First-principles data

crystal  symmetry  system  theory  result  experiment
NaCuZrTe3  Pnma  Se substituting for Te (next to 2 Na and 3 Zr), 1 in 24  r2SCAN  cell parameter a 14.63 Å; cell length b 4.095 Å; c 11.02 Å; ⟨dNN⟩ (dopant site, 5-fold coordination) 2.954 Å; relative change in volume per atom -1.056 %  -
ordered In0.25Al0.75P0.5As0.5  P3m1, #156  -  r2SCAN  cell parameter a 4.010 Å; c 13.19 Å  -
La4 Pd1 Rh1  P4/mcc, #124  -  r2SCAN  cell parameter a 7.208 Å; c 6.657 Å  -
O2 Sr1 Tl2  R-3m, #166  point defect Hg_Tl, substituted fraction x = 1/14  r2SCAN+D3(BJ)  cell parameter a 3.605 Å; c 27.27 Å; ⟨dNN⟩ (dopant site, 3-fold coordination) 2.514 Å; relative change in volume per atom -0.977 %  -
delafossite CuInO2  R-3m  Lu substituting for In, 1 in 7  PBEsol  cell parameter a 3.326 Å; c 17.23 Å; ⟨dNN⟩ (dopant site, 6-fold coordination) 2.219 Å; relative change in volume per atom 0.880 %  -
PdWP2  P63/mmc  -  r2SCAN  cell parameter a 3.417 Å; c 11.96 Å  -
Hf3TiSe6Te2  P2/m  I substituting for Se (next to 3 Hf), 1 in 24  r2SCAN+D3(BJ)  cell parameter a 6.519 Å; cell length b 3.751 Å; c 12.72 Å; ⟨dNN⟩ (dopant site, 3-fold coordination) 2.964 Å; relative change in volume per atom 0.494 %  -
Hf2 N3 Sr1  Immm, #71  -  r2SCAN  cell parameter a 3.567 Å; cell length b 4.422 Å; c 11.11 Å  -
In5Al2PAs6  Imm2  Hf substituting for In (site 2 of 5), 1 in 10  r2SCAN  cell parameter a 4.194 Å; cell length b 4.197 Å; c 42.08 Å; ⟨dNN⟩ (dopant site, 4-fold coordination) 2.579 Å; relative change in volume per atom 0.304 %  -
Ga4 La2 Sc1 Zn3  C222, #21  point defect Ag_Zn (4-fold site), substituted fraction x = 1/9  r2SCAN  cell parameter a 6.123 Å; cell length b 6.138 Å; c 11.06 Å; ⟨dNN⟩ (dopant site, 4-fold coordination) 2.762 Å; relative change in volume per atom 0.452 %  -
quadruple perovskite CaPd3V4O12  -  -  r2SCAN  cell parameter a 7.390 Å  a = 7.403 Å (300 K, diffraction)
Heusler FeCo2Ge  Fm-3m, #225  point defect Ir_Co, substituted fraction x = 1/16  r2SCAN  cell parameter a 5.736 Å; ⟨dNN⟩ (dopant site, 8-fold coordination) 2.544 Å; relative change in volume per atom 1.701 %  -
D022 tantalum trialuminide  -  point defect Nb_Al (site 1 of 2), substituted fraction x = 1/27  r2SCAN  cell parameter a 3.867 Å; c 8.456 Å; ⟨dNN⟩ (dopant site, 12-fold coordination) 2.841 Å; relative change in volume per atom 1.051 %  -
B2 Cr1 V1  Amm2, #38  point defect Ti_V, substituted fraction x = 1/7  r2SCAN  cell parameter a 2.934 Å; cell length b 2.983 Å; c 7.919 Å; ⟨dNN⟩ (dopant site, 7-fold coordination) 2.254 Å; relative change in volume per atom 1.028 %  -
davemaoite (calcium metasilicate)  Pm-3m, #221  point defect Sr_Ca, substituted fraction x = 1/8  r2SCAN  cell parameter a 3.582 Å; ⟨dNN⟩ (dopant site, 12-fold coordination) 2.561 Å; relative change in volume per atom 0.944 %  -
BaSiTe3  P-1  -  r2SCAN  cell parameter a 5.793 Å; cell length b 8.086 Å; c 8.221 Å; ρ_calc 4.844 g/cm3; average nearest-neighbor distance ⟨dNN⟩ 2.708 Å; minimum nearest-neighbour distance 2.476 Å  -
Hg2 O3 Zn1  Cmc21, #36  -  r2SCAN  cell parameter a 10.63 Å; cell length b 6.261 Å; c 5.544 Å; ρ_calc 9.263 g/cm3; average nearest-neighbor distance ⟨dNN⟩ 2.046 Å; minimum nearest-neighbour distance 1.949 Å  -
zinc blende beryllium selenide  -  point defect Si_Se, substituted fraction x = 1/27  r2SCAN  cell parameter a 5.166 Å; ⟨dNN⟩ (dopant site, 4-fold coordination) 2.293 Å; relative change in volume per atom 0.233 %  -
2H-silicon carbide  -  point defect Ir_Si, 6.25% Ir doping  r2SCAN  cell parameter a 3.097 Å; c 5.063 Å; ⟨dNN⟩ (dopant site, 4-fold coordination) 2.027 Å; relative change in volume per atom 1.888 %  -
4Hb-tantalum disulfide  P63/mmc, #194  point defect Li_Ta (site 2 of 2), substituted fraction x = 1/12  r2SCAN+D3(BJ)  cell parameter a 3.364 Å; c 23.47 Å; ⟨dNN⟩ (dopant site, 6-fold coordination) 2.564 Å; relative change in volume per atom 0.052 %  -
zircon-type ZrSiO4  -  point defect Au_Zr, substituted fraction x = 1/6  r2SCAN  cell parameter a 6.645 Å; c 6.018 Å; ⟨dNN⟩ (dopant site, 8-fold coordination) 2.300 Å; relative change in volume per atom 1.136 %  -
silver tetracyanoborate (AgBC4N4)  P-43m, #215  point defect Lu_Ag, substituted fraction x = 1/4  HSE06  cell parameter a 5.770 Å; ⟨dNN⟩ (dopant site, 4-fold coordination) 2.205 Å; relative change in volume per atom -0.847 %  -
PbZrO3  P21/c  F substituting for O (next to 3 Zr), 1 in 24  r2SCAN  cell parameter a 7.318 Å; cell length b 5.553 Å; c 7.621 Å; ⟨dNN⟩ (dopant site, 3-fold coordination) 2.304 Å; relative change in volume per atom 1.915 %  -
As2 Ga2 In1 P1  P3m1, #156  point defect Si_P (site 2 of 2), substituted fraction x = 1/8  r2SCAN  cell parameter a 4.036 Å; c 20.22 Å; ⟨dNN⟩ (dopant site, 4-fold coordination) 2.411 Å; relative change in volume per atom 0.123 %  -
Mg1 Na6 Sn2  C2/m, #12  -  r2SCAN  cell parameter a 10.46 Å; cell length b 5.491 Å; c 9.373 Å; ρ_calc 2.482 g/cm3; average nearest-neighbor distance ⟨dNN⟩ 3.059 Å; angle β between the conventional lattice vectors a and c 96.44 degrees  -
Al2 Au7 Cu1  I4/mmm, #139  -  r2SCAN  cell parameter a 4.179 Å; c 20.04 Å; ρ_calc 14.20 g/cm3; average nearest-neighbor distance ⟨dNN⟩ 2.643 Å; minimum nearest-neighbour distance 2.591 Å  -
M'-type yttrium tantalate  -  point defect Rh_Ta, substituted fraction x = 1/4  PBEsol  cell parameter a 5.088 Å; cell length b 5.430 Å; c 5.288 Å; ⟨dNN⟩ (dopant site, 6-fold coordination) 1.975 Å; relative change in volume per atom -0.101 %  -
Co2 Ir2 Ru1  P-3m1, #164  -  PBEsol  cell parameter a 2.647 Å; c 10.43 Å; ρ_calc 15.82 g/cm3; average nearest-neighbor distance ⟨dNN⟩ 2.528 Å; minimum nearest-neighbour distance 2.405 Å  -
Ir1 Ta1  Pmma, #51  point defect W_Ir (site 1 of 2), 16.7% W doping  r2SCAN  cell parameter a 13.77 Å; cell length b 2.945 Å; c 4.764 Å; ⟨dNN⟩ (dopant site, 12-fold coordination) 2.900 Å; relative change in volume per atom 1.524 %  -
D022 VPt3  I4/mmm, #139  point defect Sn_V, substituted fraction x = 1/9  r2SCAN  cell parameter a 3.882 Å; c 7.913 Å; ⟨dNN⟩ (dopant site, 12-fold coordination) 2.822 Å; relative change in volume per atom 1.169 %  -
Al1 As3 Ga2  P3m1, #156  point defect Be_Al (site 2 of 2), substituted fraction x = 1/6  r2SCAN  cell parameter a 3.991 Å; c 19.50 Å; ⟨dNN⟩ (dopant site, 4-fold coordination) 2.294 Å; relative change in volume per atom -1.575 %  -
W2B3  Imm2  -  r2SCAN  cell parameter a 3.035 Å; cell length b 3.081 Å; c 10.37 Å  -